Simulation summary

| crystal | symmetry | case | method | remark | calculated band gap [eV] | measured |
|---|---|---|---|---|---|---|
| Hg2Zn4S2TeSe3 | Cm | - | optPBE-vdW | doubtful: so small a gap may close between the k-points | 0.05 | - |
| GaAlSe<sub>3</sub> | C2/m | 2D sheet, 2L | HSEsol | - | 2.35 | - |
| YTaN<sub>2</sub>O(100) surface | Pnma | 11.4 Å thick layer | r²SCAN+rVV10 | - | 2.43 | bulk YTaN2O (alloy, Pnma): band gap = 2.1 eV (diffuse reflectance) |
| ScRhCuAl | F-43m | (110) surface, 6.5 Å film | DFT-r2SCAN | - | 0.00 | - |
| ZrMnPt<sub>2</sub>(100) surface | I-4m2 | 7.8 Å thick layer | DFT-HSE06 | - | 0.00 | - |
| tetragonal Heusler FeRh<sub>2</sub>Sn(100) surface | - | 8.2 Å thick layer | DFT-HSE06 | - | 0.00 | - |
| RuGa<sub>2</sub>(001) surface | Fddd | 6.5 Å thick layer | DFT-HSE06 | - | 0.00 | bulk RuGa2 (Fddd): band gap = 0.42 eV (thermal gap) |
| Cs<sub>2</sub>SiH<sub>6</sub> | P-3m1 | - | SCAN | - | 2.63 | - |